We ran DFT (LDA) on Pb2ZrSnO6 (R3m) (+1.6% biaxial strain in the (0001) plane, other dimensions held) (remark: doubtful) and found that its energy relative to the unstrained cell is 7.081 meV/atom. We ran DFT-PBEsol on Sc2BN3 (P-3m1) (remark: doubtful: the cell is unstable against strain in DFT) and found that its elastic constant C11 is 176.9 GPa, its elastic constant C12 is 407.0 GPa, its elastic constant C13 is 125.3 GPa, its elastic constant C33 is 479.5 GPa and its elastic constant C44 is -19.70 GPa. When AsAlO3 (R3m) (at 6 GPa) is calculated with GW (G0W0@PBE), the computed band gap is 5.31 eV. When Zn6SeTe5 (P3m1) (uniaxial strain ε = -1% along [1-100]) is calculated with PET-OMAD-S+D3(BJ) (machine-learned potential), the volume is 26.0 Å³ per atom. We ran PET-OMat-S (machine-learned potential) on ordered TaW0.25Mo0.75N2 (C2/m) and found that its volume is 10.5 Å³ per atom. We ran DFT-PBE on K2S (Fm-3m) and found that its density is 1.759 g/cm³, its mean distance to the nearest neighbour is 3.234 Å, its lattice constant a is 7.468 Å and its mean distance from the S site to its 8 nearest neighbours is 3.234 Å. Experiment gives it a density of 1805 kg/m³ (287 K) and a = 7.39 Å (fluorite, X-ray diffraction). When B2 MnAu is calculated with MACE-MPA-0 (machine-learned potential), the volume is 16.6 Å³ per atom. When Si2GeO6 (C2) is calculated with DFT-PBE, the mean electron mass is 0.54 electron masses. When Cd3HgZn2S6 (Cm) is calculated with DFT-r2SCAN, the energy of formation is -0.73 eV per atom. We ran GFN1-xTB (tight binding) on a sheet of WS2 (-1% biaxial strain in its plane) and found that its hole mass (harmonic mean over directions) is 0.680 m_e, its energy relative to the unstrained cell is 2.647 meV/atom and its mean in-plane stress, positive in tension is -1.456 N/m. We ran PBE+U on V8Co2O15F5 (Amm2) and found that its net moment is 0.50 μB per atom. We ran DFT-PBEsol on ordered In1.5Ga0.5O3 (R3) ((11-20) biaxial strain, ε∥ = +2.4%, ε⊥ = 0) and found that its computed smallest direct gap is 1.093 eV. We ran rev-vdW-DF2 on Mg2CdSnO4 (Pm) (at 4 GPa) (remark: doubtful: the cells may differ in a second way, such as a distortion that only some of them made, so their differences needn't come from the stated change) and found that its density is 5.785 g/cm³, its mean distance to the nearest neighbour is 2.074 Å, its shortest distance from Sn to its first shell of neighbours is 2.179 Å, its longest distance from Sn to its first shell of neighbours is 2.585 Å and its change in volume is -4.590 %. When MgSc2PbO6 (P-6m2) is calculated with DFT-PBE (remark: doubtful), the hole mass (harmonic mean over directions) is 3.551 m_e. We ran DFT-r2SCAN on Mg2TlIn (F-43m) and found that its energy of formation is 0.06 eV per atom. We ran DFT-PBE on Sr2CaF6 (Immm) ((001) biaxial strain, ε∥ = +3.6%, ε⊥ = 0) and found that its computed band gap is 6.68 eV. When Ba4Fe3F14 (P-62m) is calculated with DFT-r2SCAN, the net moment is 0.19 μB per atom. When PX-phase PbTiO3 (uniaxial strain ε = +1% along [110]) is calculated with MACE-MPA-0 (machine-learned potential), the volume is 15.5 Å³ per atom. As measured, unstrained PbTiO3 (I4/m) has a volume of 14.65 Å³/atom (293 K, diffraction). We ran DFT-r2SCAN on ordered Ge0.25Si0.75 (P3m1) ((0001)-plane biaxial strain: +3%) and found that its lowest optical phonon at the zone centre (negative if imaginary) is 92.15 cm⁻¹. When MgPbCl2Br2 (Cm) is calculated with PBE+D3(BJ) (remark: doubtful), the mean electron mass is 1.12 electron masses. We ran DFT-PBEsol on Co3NiCu3In (P-6m2) and found that its density of states within about 0.2 eV of the Fermi level is 0.993 states/eV per atom, its spin polarisation near the Fermi level is -62.56 % and its largest spin moment on one atom is 1.463 μB. When ordered Ge1.5Si1.5N4 (R3) ((0001)-plane biaxial strain: -1.2%) is calculated with PET-OMAD-S (machine-learned potential), the energy relative to the unstrained cell is 4.607 meV/atom and the mean in-plane stress, positive in tension is -5.939 GPa. When Nb2O5 (I4/mmm) is calculated with DFT-PBEsol, the energy of formation is -2.67 eV per atom. In experiments on Nb2O5 (phase not stated), the formation enthalpy is -1940 kJ/mol, or -2.87 eV/atom (298 K). When hcp Pt is calculated with TPSS (remark: doubtful: it includes the strain energy of another functional's geometry), the energy relative to the fcc structure is 60.70 meV/atom. When Fe3Ni2 (Fmmm) ((001)-plane biaxial strain: -0.5%) is calculated with DFT-PBEsol, the density of states within about 0.2 eV of the Fermi level is 1.051 states/eV per atom, the spin polarisation near the Fermi level is -14.58 %, the largest spin moment on one atom is 2.383 μB, the energy relative to the unstrained cell is 0.648 meV/atom and the mean in-plane stress, positive in tension is -1.671 GPa. In the lab, unstrained Fe0.6Ni0.4 (alloy, Fm-3m) shows an ordered moment of 2.44 μB (polycrystal, for Fe, 298 K, disordered, neutron scattering). When ScGa2PO7 (Cm) (uniaxial strain ε = -1.5% along [010]) is calculated with DFT (LDA), the longest distance from P to its first shell of neighbours is 1.559 Å and the mean transverse strain is 0.366 %. When anatase TiO2 (I41/amd) (on the lattice of IrO2) is calculated with DFT-PBE, the computed band gap is 2.01 eV. In the lab, unstrained TiO2 (anatase, I41/amd) shows a band gap of 3.29 eV. We ran MACE-MPA-0 (machine-learned potential) on Pb2LaNbO6 (P4/mmm) and found that its volume is 16.4 Å³ per atom. We ran PBE+U on Pb2CuTeO6 (I4/m) ((001)-plane biaxial strain: +1%) and found that its hole mass (harmonic mean over directions) is 0.754 m_e and its largest spin moment on one atom is 0.723 μB. When zinc-blende GaN is calculated with DFT-PBE, the mean electronic relative permittivity is 6.152, the long-wavelength refractive index (mean over directions) is 2.480 and the birefringence (extraordinary less ordinary index) is 0.000. When it is measured, the electronic permittivity is 5.3 (zincblende, 300 K) and the refractive index is 2.25 (zincblende, at 1550 nm). When MgLaTl (P-62m) (uniaxial strain ε = +0.8% along [11-20]) is calculated with DFT-PBEsol, the lattice constant a is 7.754 Å, the lattice constant c is 4.773 Å, the density is 7.332 g/cm³, the mean distance to the nearest neighbour is 3.104 Å, the shortest distance from Mg to its first shell of neighbours is 2.994 Å and the longest distance from Mg to its first shell of neighbours is 3.745 Å. When unstrained MgLaTl (P-62m) is measured, a = 7.813, c = 4.778 Å (diffraction). When ordered W0.25Mo0.75N (P-3m1) (uniaxial strain ε = -0.75% along [0001]) is calculated with DFT-r2SCAN, the lattice constant a is 2.852 Å, the lattice constant c is 11.38 Å, the density is 10.93 g/cm³, the mean distance to the nearest neighbour is 2.159 Å, the shortest distance from N to its first shell of neighbours is 2.136 Å and the longest distance from N to its first shell of neighbours is 2.208 Å.